Simulation summary

Q: What does r2SCANh give for cubic nickel oxide?
A: The maximum magnetic moment on an individual atom is 1.65 μB, the μ0M is 0.00 T and the ferromagnetic stabilization energy relative to the lowest competing magnetic order is -122 meV per magnetic atom.
In the lab, it shows an ordered moment of 1.8 μB (for Ni, antiferromagnetic).

Q: What does r2SCAN meta-GGA give for VMnFeAl (F-43m)?
A: The maximum magnetic moment on an individual atom is 3.34 μB, the μ0M is 0.89 T and the magnitude of the spin polarisation P at the Fermi energy is 24 %.
Measurements on VMnFeAl (F-43m) find a saturation moment per atom of 0.21 μB (quaternary Heusler with Fe/Mn disorder, 3 K, isothermal magnetization).

Task: estimate the r2SCAN+U result for CsCrVCl6 (P3m1).
Answer: maximum magnetic moment on an individual atom 2.67 μB, μ0M 0.00 T and ferromagnetic stabilization energy relative to the lowest competing magnetic order -73 meV per magnetic atom

Q: What does r2SCAN+U give for Na3FeO4 (sodium ferrate(V)) (Pmn2_1)?
A: The maximum magnetic moment on an individual atom is 2.36 μB, the μ0M is 0.00 T and the ferromagnetic stabilization energy relative to the lowest competing magnetic order is -1 meV per magnetic atom.

Q: What does r2SCAN meta-GGA give for Ti3ReCu (I4mm)?
A: The maximum magnetic moment on an individual atom is 0.07 μB, the μ0M is 0.03 T and the magnitude of the spin polarisation P at the Fermi energy is 13 %.

Task: estimate the r2SCAN meta-GGA result for LiLaTc2O6 (Pmc2_1).
Answer: maximum magnetic moment on an individual atom 1.42 μB, μ0M 0.00 T and ferromagnetic stabilization energy relative to the lowest competing magnetic order -234.8 meV per magnetic atom

Task: estimate the r2SCAN+U result for FeSc4Al3O12 (P-6m2).
Answer: maximum magnetic moment on an individual atom 3.77 μB, μ0M 0.00 T and ferromagnetic stabilization energy relative to the lowest competing magnetic order -253 meV per magnetic atom

Q: What does r2SCAN+rVV10 give for CuMn2InTe4 (I-42m)?
A: The maximum magnetic moment on an individual atom is 4.30 μB, the μ0M is 0.00 T and the ferromagnetic stabilization energy relative to the lowest competing magnetic order is -75 meV per magnetic atom.